First-principles data

| Formula | Symmetry | Case | Theory | Cell volume per atom [Å^3/atom] | expt. |
|---|---|---|---|---|---|
| vanadium oxide (V2O3) | R-3m | pressurized to 4 GPa | PET-OMAD-S (machine-learned potential) | 16 | V2O3 (R-3c) at ambient pressure: volume 9.91 Å³/atom (diffraction) |